Computed values

r2SCAN+rVV10 run on PbPo(BO3)2 (space group R-3) finished: formation energy = -1.9 eV atom⁻¹
r2SCAN meta-GGA run on BaPbTi₂O₆ (space group R3m, no. 160) finished: formation energy = -3.0 eV atom⁻¹
r2SCAN meta-GGA run on hexagonal Li2O2 (space group P63/mmc) finished: formation energy = -1.5 eV atom⁻¹ [experimental value: formation enthalpy = -151.7 kcal/mol (298 K)]
r2SCAN meta-GGA run on ThRhP (space group P3̄m1, no. 164) finished: formation energy = -1.5 eV atom⁻¹
r2SCAN meta-GGA run on SrCaSiS₄ (space group Pnma, no. 62) finished: formation energy = -1.8 eV atom⁻¹
r2SCAN+rVV10 run on Cs₂ZnI₄ (space group P2₁/m, no. 11) finished: formation energy = -1.4 eV atom⁻¹
r2SCAN+rVV10 run on 211 MAX phase V₂AlC finished: formation energy = -0.6 eV atom⁻¹ [experimental value: formation enthalpy = -188 kJ/mol, or -0.488 eV per atom (give or take 0.037, at 298 K, from a reaction's equilibrium temperature)]
r2SCAN+rVV10 run on ThOS (space group P4/nmm, no. 129) finished: formation energy = -3.4 eV atom⁻¹
r2SCAN meta-GGA run on CaSc2S4 (space group Fd-3m) finished: formation energy = -2.2 eV atom⁻¹
r2SCAN+rVV10 run on RhTeCl (space group P3̄m1, no. 164) finished: formation energy = -0.7 eV atom⁻¹
r2SCAN meta-GGA run on YAgTe₂ (space group Pnma, no. 62) finished: formation energy = -1.1 eV atom⁻¹
r2SCAN meta-GGA run on Lu₅Pd₄ (space group I4/mmm, no. 139) finished: formation energy = -0.8 eV atom⁻¹
r2SCAN meta-GGA run on BaLaGe (space group Pnma, no. 62) finished: formation energy = -0.7 eV atom⁻¹
DFT (PBE) run on LaRhPb (space group P6̄2m, no. 189) finished: formation energy = -0.7 eV atom⁻¹
r2SCAN+rVV10 run on Ba₂Ru₃ZnP₄ (space group P4/nmm, no. 129) finished: formation energy = -0.8 eV atom⁻¹
DFT (PBE) run on Ba₂As (space group P3̄m1, no. 164) finished: formation energy = -0.9 eV atom⁻¹
r2SCAN+rVV10 run on Cd(ClO₃)₂ (space group Fdd2, no. 43) finished: formation energy = -0.3 eV atom⁻¹
DFT (PBE) run on CsPt2 (space group Cmmm) finished: formation energy = 0.1 eV atom⁻¹
r2SCAN+rVV10 run on LaIrGe (space group P4/nmm, no. 129), non-spin-polarized finished: formation energy = -0.9 eV atom⁻¹
r2SCAN+rVV10 run on beta-SrNH finished: formation energy = -0.8 eV atom⁻¹
r2SCAN+rVV10 run on β-MoB finished: formation energy = -0.5 eV atom⁻¹ [experimental value: MoB (I41/amd): formation enthalpy = -104 kJ/mol, or -0.538 eV per atom (at 298 K)]
r2SCAN meta-GGA run on C15 TbAl₂ finished: formation energy = -0.6 eV atom⁻¹
r2SCAN+rVV10 run on α-PbO2-type SnO₂ finished: formation energy = -1.9 eV atom⁻¹ [experimental value: SnO2 (rutile, P42/mnm): formation enthalpy = -138.8 kcal/mol, or -2.006 eV/atom]
r2SCAN+rVV10 run on Na₂Th₄P₅ (space group P3̄m1, no. 164) finished: formation energy = -1.4 eV atom⁻¹